Task: estimate the HSE06 result for GeSi2Sn [No. 156].
Answer: lowest zone-center optical phonon frequency (negative if imaginary) 49.45 cm-1

Q: What does mBEEF give for GaInZr6 [No. 200]?
A: The atomic volume is 21 Å3/atom.

Task: estimate the LDA result for Ga2LaNi2 [No. 139] (on the lattice of LaAg2Ga2).
Answer: DOS near E_F (about ±0.2 eV) 0.796 states/eV per atom

In experiments on Fe3Si (Fm-3m), the volume is 11.34 Å³/atom (diffraction).
Task: estimate the LAK result for Fe3Si [No. 225].
Answer: atomic volume 12 Å3/atom

Task: estimate the PET-OMat-S (machine-learned potential) result for S2Se3Zn5 [No. 119].
Answer: enthalpy of formation -0.7 eV per atom

In experiments on VRh3 (Pm-3m), the volume is 13.66 Å³/atom (diffraction).
Q: What does LDA give for VRh3 [Pm-3m]?
A: The atomic volume is 13 Å3/atom.

Task: estimate the r2SCAN result for AgRbS4Y2 [No. 187].
Answer: atomic volume 25 Å3/atom

Task: estimate the r2SCAN result for C4TaTi4 [No. 87].
Answer: theoretical density 6.782 g/cm3, nearest-neighbor distance averaged over all atoms 2.073 Å, lattice parameter along the a axis 6.917 Å, cell parameter along the c axis 4.304 Å and average Ta-site bond length (4 nearest neighbors) 2.173 Å

Q: What does r2SCAN give for MgAgCu2 [P4/mmm]?
A: The atomic volume is 14 Å3/atom.

Experimentally, BN (hexagonal (h-BN), P63/mmc) has a smallest direct gap of 6.4 eV (film, 300 K, photocurrent spectroscopy).
Q: What does evGW0@r²SCAN give for h-BN (+1.2% uniaxial strain along [1-100])?
A: The calculated smallest valence-to-conduction band gap at the same k-point is 6.567 eV.

Task: estimate the B1WC result for Si3Sn [No. 156] (+0.75% biaxial strain in the (0001) plane) (remark: doubtful).
Answer: calculated smallest valence-to-conduction band gap at the same k-point 0.754 eV

Q: What does PBEsol give for Si5Sn [No. 119] (+3.6% uniaxial strain along [110])?
A: The lowest zone-center optical phonon frequency (negative if imaginary) is 82.63 cm-1, the mean κ_lat (T = 300 K) is 36.48 W m⁻¹ K⁻¹, the in-plane (⊥ c) lattice thermal conductivity at 300 K is 43.14 W m⁻¹ K⁻¹ and the direction-averaged lattice contribution to the thermal conductivity at 300 K with every element isotopically pure is 39.41 W m⁻¹ K⁻¹.

Q: What does HSE06 give for In3Se4V [No. 217]?
A: The atomic volume is 29 Å3/atom.

Task: estimate the PBEsol result for Cl4HgLi2 [No. 121] (at 0.5 GPa) (remark: without LO-TO splitting).
Answer: highest optical phonon frequency at Γ 364 cm-1

Q: What does LDA give for BCa2Co2Si [No. 71] (-1% biaxial strain in the (100) plane)?
A: The atomic volume is 17 Å3/atom.

Q: What does r²SCAN+SOC give for BiGa3InP3 [No. 160]?
A: The calculated energy gap is 0.0 eV.